Compound; Space group; System; experiment; Method; Remark; E_form [eV/atom]
MgPb₂SeTe₂; #107; -; -; DFT-r2SCAN; -; -0.70
GeO₆PbTi₂; #99; -; -; DFT-PBEsol; doubtful: it includes the strain energy of another functional's geometry; -2.32
AlBa₂O₆Ta; #225; -; -; SevenNet-l3i5 (machine-learned potential); -; -2.99
GeSe2; -; sheet; -; r²SCAN+rVV10; doubtful: it includes the strain energy of another functional's geometry; -0.10
CsTiF3; Pm-3m; -; -; DFT-PBEsol; -; -2.78
C₂Ca-II; #15; -; C2Ca (I4/mmm): formation enthalpy -62.7 kJ/mol (298 K); DFT-r2SCAN; doubtful: it includes the strain energy of another functional's geometry; -0.21
AlAs₄B₃; #44; -; -; DFT (LDA); -; 0.55
TaTiSi4; Amm2; -; -; PET-OMat-S (machine-learned potential); -; -0.44
O₂SeSrZr; #123; -; -; DFT-PBEsol; -; -2.59
ordered HfS₀.₅SeTe₀.₅; #156; -; -; PBE+D3(BJ); -; -1.29
ordered Hg₀.₅Zn₀.₅Se; #156; -; -; DFT-PBEsol; -; -0.39
CdN₂; #33; -; -; vdW-DF-C09; -; 0.31
RbBF4; Cmcm; -; RbBF4 (Pnma): formation enthalpy -1880 kJ/mol, or -3.247 eV/atom (298.15 K, National Bureau of Standards critical evaluation of thermochemical measurements); DFT-PBEsol; -; -3.05
GeO₄Zr; #115; -; -; DFT-PBE; -; -2.27
AlAs₂In₆P₅; #160; -; -; DFT-PBEsol; -; -0.23
C₂NbSi; #156; -; -; DFT (LDA); doubtful: it includes the strain energy of another functional's geometry; 0.05